{"compound": "Ba₂NbSnO₆", "space_group": "Fm3̄m", "method": "DFT-r2SCAN", "density [g/cm3]": 6.477, "nearest-neighbor distance averaged over all atoms [Å]": 2.214, "lattice parameter a [Å]": 8.421, "average Nb-site bond length (6 nearest neighbors) [Å]": 1.995}
{"compound": "GaInS₃", "space_group": "Cmc2₁", "method": "optB88-vdW", "atomic volume [Å³/atom]": 22.9}
{"compound": "CsLi₂TeBr", "space_group": "I4mm", "method": "DFT (LDA)", "formation enthalpy [eV atom⁻¹]": -1.41}
{"compound": "SrCuSn2Si", "space_group": "I4mm", "method": "MS1", "near-Fermi-level density of states (DOS, window half-width ≈ 0.2 eV) [states/eV per atom]": 0.211}
{"compound": "ordered Sr₀.₅Ca₀.₅CuAs", "space_group": "P3̄m1", "method": "TM", "near-Fermi-level density of states (DOS, window half-width ≈ 0.2 eV) [states/eV per atom]": 0.116}
{"compound": "Pt2Pd3", "space_group": "I4/mmm", "system": "+0.5% biaxial strain in the (110) plane", "method": "PBEsol+DMFT", "largest persistent d-electron local moment in the paramagnet [Bohr magnetons]": 0.103, "largest equal-time local magnetic moment of any d shell [Bohr magnetons]": 0.784, "quasiparticle mass renormalisation": 1.093}
{"compound": "NaGaGe", "space_group": "P63/mmc", "method": "SevenNet-l3i5 (machine-learned potential)", "softest optical mode frequency at q = 0 (negative if unstable) [cm-1]": 28.80}
{"compound": "NaGaGeSe₃S", "space_group": "P1", "method": "DFT-PBEsol", "atomic volume [Å³/atom]": 26.4}
{"compound": "FeCr2S4", "space_group": "C2/m", "system": "at 3 GPa", "method": "r2SCAN+rVV10", "atomic volume [Å³/atom]": 13.1, "experiment": "FeCr2S4 (Fd-3m) at ambient pressure: volume = 17.85 Å³/atom (diffraction)"}
{"compound": "GaSc₃SeTe₅", "space_group": "Pm", "method": "DFT-HSE06", "remark": "doubtful: it includes the strain energy of another functional's geometry", "formation enthalpy [eV atom⁻¹]": -1.20}
{"compound": "bismuthinite (Bi₂S₃)", "system": "-2.4% uniaxial strain along [001]", "method": "r2SCAN+D3(BJ)", "softest optical mode frequency at q = 0 (negative if unstable) [cm-1]": 17.54}
{"compound": "LaPtI", "space_group": "P3̄m1", "method": "HSE06+D3", "atomic volume [Å³/atom]": 32.7}
{"compound": "ordered CoAlSi₀.₅Ge₀.₅", "space_group": "Imma", "method": "PBEsol+DMFT", "largest persistent d-electron local moment in the paramagnet [Bohr magnetons]": 0.247, "largest equal-time local magnetic moment of any d shell [Bohr magnetons]": 1.339, "quasiparticle mass renormalisation": 1.411}
{"compound": "W2GeSi3", "space_group": "Cm", "method": "DFT-r2SCAN", "calculated electronic band gap [eV]": 0.00}
{"compound": "CdGaPSe", "space_group": "R3m", "method": "AM05", "atomic volume [Å³/atom]": 23.9}
{"compound": "TlAsSe2", "space_group": "R3m", "system": "on the lattice of TlAsTe2", "method": "DFT (LDA)", "softest optical mode frequency at q = 0 (negative if unstable) [cm-1]": 13.68}
{"compound": "TiSSe", "space_group": "Pmn2₁", "method": "r2SCAN+D3(BJ)", "softest optical mode frequency at q = 0 (negative if unstable) [cm-1]": 21.25}
{"compound": "Rb₂LaYTe₄", "space_group": "P2/m", "method": "vdW-DF-cx", "formation enthalpy [eV atom⁻¹]": -1.53}
{"compound": "SrMg₄AsP₇", "space_group": "P1", "method": "DFT-HSE06", "remark": "doubtful: it includes the strain energy of another functional's geometry", "enthalpy of mixing ΔH_mix from the Cm end members Sr₅AsP₇ and Mg₅AsP₇ [meV per atom]": 11.81}
{"compound": "Cs₄GaBr₅", "space_group": "I4", "method": "DFT-HSE06", "atomic volume [Å³/atom]": 46.6}
{"compound": "Pd₃Ni₃Cu₂AuIn₃", "space_group": "P1̄", "method": "DFT-PBEsol", "atomic volume [Å³/atom]": 14.4}
{"compound": "Hf₃Si₅C₈", "space_group": "P3m1", "system": "on the lattice of Ti3Si5C8", "method": "AK13", "calculated smallest valence-to-conduction band gap at the same k-point [eV]": 1.054}
{"compound": "Cs₂Al₂P₂S", "space_group": "C2/m", "system": "+2% biaxial strain in the (001) plane", "method": "PET-OMat-S (machine-learned potential)", "elastic strain energy [meV per atom]": 4.791, "average in-plane stress (tensile positive) [GPa]": 1.296}
{"compound": "TaNbAg₃", "space_group": "Cmcm", "method": "DFT-r2SCAN", "remark": "without LO-TO splitting", "top zone-centre optical mode [cm-1]": 198}
{"compound": "BaCdO2", "space_group": "P3121", "method": "WC", "remark": "doubtful", "hole effective mass (harmonic mean over directions) [m_0]": 4.860}
{"compound": "ordered Cs₀.₂₅Rb₀.₇₅Br₂", "space_group": "Cm", "method": "DFT-PBEsol", "remark": "doubtful", "conduction-band effective mass [m_0]": 0.64}
{"compound": "Ti4RuAg", "space_group": "P4/mmm", "method": "DFT-PBEsol", "intrinsic resistivity at 300 K [uOhm cm]": 17.6}
{"compound": "WSiC₂", "space_group": "Pmc2₁", "method": "DFT-HSE06", "near-Fermi-level density of states (DOS, window half-width ≈ 0.2 eV) [states/eV per atom]": 0.221}
{"compound": "Na2Al2S3Se", "space_group": "C2", "method": "DFT-r2SCAN", "atomic volume [Å³/atom]": 23.4}
{"compound": "TiPtCu", "space_group": "P4/nmm", "method": "DFT-HSE06", "atomic volume [Å³/atom]": 14.6}
{"compound": "Sc₄RhIn", "space_group": "P4/mmm", "method": "DFT-PBEsol", "remark": "without LO-TO splitting", "top zone-centre optical mode [cm-1]": 242}
{"compound": "Ti₂MoRu", "space_group": "Fm3̄m", "method": "PET-OMAD-S (machine-learned potential)", "polycrystalline shear modulus in the Voigt-Reuss-Hill approximation [GPa]": 54.96, "E_Hill [GPa]": 150.1, "elastic modulus C11 [GPa]": 298.1, "elastic modulus C12 [GPa]": 130.8, "elastic modulus C44 [GPa]": 41.24, "isotropic Poisson ratio (VRH)": 0.366}